Simulation summary

When rhombohedral MnCo4Ga3 in #166 is calculated with HISS, the theoretical band-gap energy is 0.00 eV.
We ran PET-OMat-S (machine-learned potential) on tetragonal trilithium arsenate in #121 and found that its average volume per atom is 10.8 A^3/atom.
We ran SOGGA11 on cubic SrMgIn2 in #225 and found that its lowest zone-center optical phonon frequency (negative if imaginary) is 59.84 1/cm.
We ran DD-r²SCANH on rhombohedral InAl4P3As2 in #160 (P = 1.5 GPa) and found that its theoretical band-gap energy is 2.06 eV.
When monoclinic ZnHgSeTe in #8 is calculated with DFT-HSE06, the enthalpy of formation is -0.47 eV per atom.
When rhombohedral titanium monofluoride in #166 ((0001) in-plane biaxial strain of +2%) is calculated with rVV10, the average volume per atom is 13.7 A^3/atom.
When fluorite-type PtSn2 in Fm-3m is calculated with PET-OMAD-S (machine-learned potential), the arithmetic mean of the Voigt and Reuss shear moduli is 14.30 GPa, the Young's modulus (Voigt–Reuss–Hill average) is 40.81 GPa, the elastic stiffness coefficient c11 is 122.8 GPa, the elastic stiffness coefficient c12 is 77.64 GPa, the elastic stiffness coefficient c44 is 10.46 GPa and the νH is 0.427.
We ran DFT-PBEsol on Ba2SrSi6 in R-3 and found that its average volume per atom is 24.0 A^3/atom.
When rhombohedral Pb2Ge3 in #160 (in the unit cell of Sn2Ge3) is calculated with DFT-HSE06, the near-Fermi-level density of states (DOS, window half-width ≈ 0.2 eV) is 0.063 states/eV per atom.
We ran mTASK on tetragonal Ru3RhSn8 in #89 (biaxially strained by +2% in the (100) plane, cell otherwise fixed) and found that its theoretical band-gap energy is 0.00 eV.
We ran DFT-r2SCAN on orthorhombic Ca2PdNiZn in #44 (P = 20 GPa) and found that its near-Fermi-level density of states (DOS, window half-width ≈ 0.2 eV) is 0.422 states/eV per atom.
We ran DFT-PBEsol on monoclinic Cs2NaGaI4 in #10 and found that its bulk elastic modulus is 14 GPa.
We ran HSE06+D3(BJ) on SOF2 in Pca21 and found that its lowest zone-center optical phonon frequency (negative if imaginary) is 27.73 1/cm.
When orthorhombic RuNiAl2 in #65 is calculated with MACE-MPA-0 (machine-learned potential), the lowest zone-center optical phonon frequency (negative if imaginary) is 151.7 1/cm.
When orthorhombic MnIrRhSn in #47 (in the unit cell of MnCoIrSn) is calculated with WC, the magnetization M is 1.02 Bohr magnetons per atom.
We ran PET-MAD-S 1.6 (machine-learned potential) on rhombohedral Sn2Hg2ZnS5 in #160 and found that its enthalpy of formation is -0.33 eV per atom.
When unstrained LiInTe2 (chalcopyrite, I-42d) is measured, the band gap is 1.46 eV. We ran DFT-HSE06 on chalcopyrite LiInTe2 in I-42d (+2.4% biaxial strain in the (110) plane) and found that its theoretical smallest valence-to-conduction band gap at the same k-point is 2.097 eV.
We ran PET-OMAD-S (machine-learned potential) on monoclinic scandium sesquisulfide in #12 and found that its arithmetic mean of the Voigt and Reuss shear moduli is 40.52 GPa, its Young's modulus (Voigt–Reuss–Hill average) is 98.64 GPa, its νH is 0.217, its speed of sound (longitudinal, polycrystalline) is 6.091 km s⁻¹, its aggregate shear-wave velocity VS is 3.661 km s⁻¹ and its θD from elastic constants is 440.9 K.
When tetragonal Ti2AlAg in #123 is calculated with DFT-HSE06, the theoretical band-gap energy is 0.00 eV.
We ran PET-OMAD-S (machine-learned potential) on Cd2HgZnTe4 in P3m1 (+2.25% shear strain between [0001] and [11-20]) and found that its strain energy per atom is 0.635 meV atom⁻¹ and its τ is 0.282 GPa.
When HfTa2VC2 in Pm is calculated with DFT-PBEsol (remark: without LO-TO splitting), the highest Γ-point phonon frequency is 690 1/cm.
When hexagonal LuHAt2 in #194 (P = 1 GPa) is calculated with HSE06+D3, the volumetric change is -4.819 %.
We ran PET-OMat-S (machine-learned potential) on hexagonal Ba2Ga3Si in #191 and found that its bulk elastic modulus is 39 GPa.
When trigonal BaOsAsO6 in #149 is calculated with MACE-MPA-0 (machine-learned potential) (remark: not the ground state), the average volume per atom is 15.1 A^3/atom.
When Hf2PtH2 in I4/mmm is calculated with DFT-r2SCAN, the ρλ figure of merit for c-axis transport is 9.381 10⁻¹⁶ Ω m².
Experimentally, unstrained NiFe (P4/mmm) has a volume of 11.49 Å³/atom (diffraction). We ran DFT-r2SCAN on L10 NiFe (+3% uniaxial deformation along [100]) and found that its average volume per atom is 11.3 A^3/atom.
When triclinic MgGaAlSeS2Te in #1 ((001) in-plane biaxial strain of -1.6%) is calculated with DFT-PBEsol, the average volume per atom is 24.6 A^3/atom.
When monoclinic Al2SSeTe in #8 is calculated with DFT-PBEsol, the aggregate shear-wave velocity VS is 2.177 km s⁻¹ and the θD from elastic constants is 243.0 K.
We ran DFT-HSE06 on tetragonal AgCu2I4 in #111 ((001) in-plane biaxial strain of +2.4%) and found that its theoretical band-gap energy is 0.00 eV.
When Sr2AlTaO6 in I4/m (on the lattice of Sr2AlBiO6) is calculated with LDA+U, the theoretical band-gap energy is 3.44 eV.
We ran DFT (LDA) on tetragonal Cu2HgSiSe4 in #121 and found that its enthalpy of formation is -0.29 eV per atom.
When orthorhombic Sc3GeTe2 in #71 is calculated with DFT-PBEsol, the enthalpy of formation is -1.13 eV per atom.